Calculated properties

PBEsol gives a (100)-oriented surface of MoTa (space group #65) (8.0 Å film) a WF of 3.99 eV.
PBE+D3(BJ) predicts that a film, in (11-20) orientation, of CdSb2Sn (about 7 Å thick (on the ordered crystal's own axes)) has a WF of 4.73 eV.
r2SCAN predicts that a (010)-oriented surface of HfN3TiZr (space group #44) (4.4 Å film) has a WF of 2.57 eV.
optB86b-vdW predicts that the (100) surface of FeB-type TiSi (space group Pnma) (6.5 Å film) has a WF of 3.19 eV.
PBE gives the (11-20) surface of Ni2SeS (space group P-6m2) (3.6 Å film) a WF of 4.84 eV.
PBE gives a (100)-oriented surface of Ge2LaPd2 (space group #139) (6.5 Å film) a WF of 3.63 eV.
optB86b-vdW gives a (100) film of VO2 (about 9 Å thick, with S for the outermost O) a WF of 6.00 eV.
LDA predicts that the (11-20) surface of HgSbTe2 (space group P-6m2) (7.7 Å film) has a WF of 4.69 eV.
r2SCAN+rVV10 gives a 2D sheet of S8TaW3 (space group #8) (2 layers) a WF of 5.88 eV.
Experimentally, Ru (hcp, P63/mmc) has a work function of 4.71 eV (298 K). r2SCAN predicts that a (111)-oriented surface of face-centered cubic Ru (6.5 Å film) has a WF of 5.04 eV.
As measured, the (111) surface of Al (Fm-3m) has a work function of 4.26 eV ((111) face). r2SCAN predicts that the (111) surface of Al (space group Fm-3m) (6.9 Å film) has a WF of 3.91 eV.
vdW-DF predicts that a (001)-oriented surface of CoCuTe4 (space group #14) (9.5 Å film) has a WF of 4.62 eV.
PBE predicts that the (10-10) surface of TiCoSi (space group P-62m) (20.9 Å film) has a WF of 3.91 eV.
PBE+D3(BJ) predicts that a (11-20)-oriented surface of AlInNSb (space group #160) (5.9 Å film) (remark: doubtful) has a WF of 4.75 eV.
r2SCAN gives a sheet of TiSnS2Se2 (remark: doubtful) a WF of 6.05 eV.
rSCAN gives a (001)-oriented surface of Bi2Ca (space group #63) (6.8 Å film) a WF of 4.07 eV.